DFT results

Hf2ZrGa3 (space group Cmmm), under biaxial strain of +2.25% in the (001) plane, other dimensions fixed
functional: PBEsol
remark: without LO-TO splitting
top optical phonon: 206 cm-1

Sc2ZrAuCu2Al3 (space group Amm2)
functional: PBEsol
remark: without LO-TO splitting
top optical phonon: 333 cm-1

CN (space group Pnnm), -1% uniaxial strain parallel to [010]
functional: HSE06
remark: without LO-TO splitting
top optical phonon: 1403 cm-1
observed: unstrained CN (Pbca): highest zone-centre phonon = 2340 cm⁻¹ (20 K, Raman spectroscopy)

YRh3Al2 (space group P6/mmm)
functional: BEEF-vdW
remark: without LO-TO splitting
top optical phonon: 406 cm-1

PtPd2 (space group P-3m1), biaxially strained by +3% in the (0001) plane
functional: EAM (force field)
remark: without LO-TO splitting
top optical phonon: 195 cm-1

NiAlAs (space group F-43m), in the NiAlP lattice
functional: PET-OMat-S (machine-learned potential)
remark: without LO-TO splitting
top optical phonon: 326 cm-1

AuMn2Zn (space group I-4m2)
functional: r2SCAN
remark: not the ground state; without LO-TO splitting
top optical phonon: 225 cm-1

Ru2CO (space group R3m)
functional: PBEsol
remark: without LO-TO splitting
top optical phonon: 567 cm-1

Na3In3SeS5 (space group P31m), pressure: 1 GPa
functional: r2SCAN
remark: without LO-TO splitting
top optical phonon: 287 cm-1

PtCu3 (space group Pm-3m), +3% uniaxial strain along [110]
functional: BLYP
remark: without LO-TO splitting
top optical phonon: 209 cm-1

RhBiSe (space group P213)
functional: r2SCAN
remark: without LO-TO splitting
top optical phonon: 220 cm-1

RbBC (space group P63/mmc)
functional: PBEsol
remark: without LO-TO splitting
top optical phonon: 795 cm-1

Ta4Nb3 (space group I4/mmm)
functional: MACE-MPA-0 (machine-learned potential)
remark: without LO-TO splitting
top optical phonon: 183 cm-1

SnPbSi2CGe3 (space group Cm)
functional: PET-MAD-S 1.6 (machine-learned potential)
remark: without LO-TO splitting
top optical phonon: 674 cm-1

LuNaSSe (space group R-3m)
functional: r2SCAN
remark: without LO-TO splitting
top optical phonon: 280 cm-1

Ca2Cu2PAs (space group P-6m2), +0.8% uniaxial strain parallel to [1-100]
functional: PBEsol
remark: without LO-TO splitting
top optical phonon: 278 cm-1